Task: estimate the r2SCAN meta-GGA result for LiAlSi3 (#62).
Answer: mean atomic volume 18.6 Å³ per atom

Q: What does r2SCAN meta-GGA give for BaHfN2 (P4/nmm)?
A: The mean atomic volume is 17.9 Å³ per atom.

Task: estimate the r2SCAN meta-GGA result for Cs2BiVO6 (#11).
Answer: mean atomic volume 20.4 Å³ per atom

Q: What does r2SCAN meta-GGA give for LiYTi2O6 (Pmc21)?
A: The mean atomic volume is 10.8 Å³ per atom.

Task: estimate the r2SCAN meta-GGA result for Ta3NbO6F6 (Pm).
Answer: mean atomic volume 15.6 Å³ per atom

Task: estimate the r2SCAN meta-GGA result for Mg2OsH6 (#225).
Answer: mean atomic volume 8.2 Å³ per atom

Q: What does r²SCAN+rVV10 give for BaCaIn4As2P2 (#164)?
A: The mean atomic volume is 27.1 Å³ per atom.

Q: What does r2SCAN meta-GGA give for Sc6Zr2CN6 (#225)?
A: The mean atomic volume is 12.6 Å³ per atom.

Task: estimate the r2SCAN meta-GGA result for TaNb2Sn (P-4m2).
Answer: mean atomic volume 18.6 Å³ per atom

Task: estimate the r²SCAN+rVV10 result for Cd2SbI (#122).
Answer: mean atomic volume 37.1 Å³ per atom

Task: estimate the r2SCAN meta-GGA result for HfTa2As (Cmcm).
Answer: mean atomic volume 18.1 Å³ per atom

Q: What does HSE06 hybrid DFT give for ScAsS4 (P-1)?
A: The mean atomic volume is 26.5 Å³ per atom.

Task: estimate the r²SCAN+rVV10 result for Lu2PSe (#166).
Answer: mean atomic volume 21.3 Å³ per atom

Task: estimate the r²SCAN+rVV10 result for Sr4Bi3I (#221).
Answer: mean atomic volume 38.9 Å³ per atom

Task: estimate the r2SCAN meta-GGA result for Mo3Re2C4 (#160).
Answer: mean atomic volume 10.8 Å³ per atom

Task: estimate the r2SCAN meta-GGA result for L10 PtHg.
Answer: mean atomic volume 17.6 Å³ per atom
Measurements on it find a volume of 16.88 Å³/atom (diffraction).